Calculations on bixbyite Y₂O₃ with HSEsol yield a K_0 of 157 GPa. Experiment gives it a bulk modulus of 145 GPa.
With optB88-vdW, we obtain for β-MgMoO₄ a lattice parameter along the a axis of 10.339 angstrom, a b lattice parameter of 9.331 angstrom, a unit-cell parameter c of 7.071 angstrom and a ∠(a, c) of 106.97 degrees.
Calculations on rock-salt LiH with RPBE yield an average volume per atom of 8.4 Å3/atom. As measured, LiH (Fm-3m) has a volume of 8.45 Å³/atom (diffraction).
Calculations on Ga1 Sb1 with rev-vdW-DF2 yield a long-wavelength transverse optical (TO) phonon frequency of 212 cm⁻¹. Measurements on it find a zone-centre TO phonon of 231 cm⁻¹ (zincblende, single crystal, 300 K, Raman scattering).
Calculations on chalcopyrite CuGaS₂ with revPBE (remark: of the electrons alone, at long wavelengths) yield a refractive index n of 2.98 and an optical birefringence of 0.00871. Measurements on CuGaS2 (I-42d) find a refractive index of 2.67 (chalcopyrite) and a size of the birefringence of 0.0057 (ne < no).
Calculations on In4 Te3 (Pnnm, No. 58) with B3LYP (remark: it relaxed far from the starting structure) yield a theoretical E_g^dir of 1.12 eV. Measurements on In4 Te3 (Pnnm) find a band gap of 0.48 eV.
Calculations on Te1 Zn1 with BEEF-vdW yield an average volume per atom of 30.2 Å3/atom. When Te1 Zn1 (F-43m) is measured, the volume is 28.08 Å³/atom (diffraction).
With r²SCAN0, we obtain for Hf₂SnC MAX phase an aggregate shear modulus of 91.4 GPa, an E_iso of 229 GPa, a Poisson coefficient ν in the isotropic approximation of 0.252, an elastic tensor component C11 of 253 GPa, an elastic tensor component C12 of 79.9 GPa and an elastic tensor component C13 of 113 GPa. In the lab, Hf2SnC (P63/mmc) shows a Young's modulus of 237 GPa (211 MAX phase).
With revTPSS, we obtain for vysotskite (PdS) (P42/m) an average volume per atom of 17.2 Å3/atom. Experimentally, it has a volume of 17.07 Å³/atom (diffraction).
Calculations on rhombohedral CrBr₃ with BEEF-vdW (remark: without LO-TO splitting) yield an ω_max(Γ) of 278 cm⁻¹. In experiments on it, the highest zone-centre phonon is 278 cm⁻¹ (rhombohedral BiI3 type, single crystal, Raman spectroscopy).
With rVV10, we obtain for Cl4 Zr1 (P2/c, No. 13) a formation enthalpy of -2.02 eV per atom. In the lab, it shows a formation enthalpy of -980 kJ/mol (monoclinic).
With optB86b-vdW, we obtain for Ba3 Bi2 O9 Te1 (P-3c1, No. 165) an average volume per atom of 16.5 Å3/atom. As measured, it has a volume of 16.41 Å³/atom (diffraction).
Calculations on rock-salt LiBr (r2SCAN-optimized structure) with AFQMC (remark: in a supercell of 8 atoms, carried to the infinite crystal by the RPA) yield an average volume per atom of 20.0 Å3/atom. When it is measured, the volume is 20.81 Å³/atom (diffraction).
Calculations on Si2 Th3 (P4/mbm, No. 127) with r²SCAN+rVV10 yield a formation enthalpy of -0.69 eV per atom. Experiment gives Si2 Th3 (P4/mbm) a formation enthalpy of -284.9 kJ/mol (tetragonal, 298 K).
With r2SCAN, we obtain for I4 Se1 Tl6 (P4/mnc, No. 128) a lattice parameter along the a axis of 9.333 angstrom and a unit-cell parameter c of 9.864 angstrom. In experiments on it, a = 9.178, c = 9.675 Å (diffraction).
With revTPSS, we obtain for ZrW2O8 (P213) an average volume per atom of 18.1 Å3/atom. In the lab, it shows a volume of 17.44 Å³/atom (diffraction).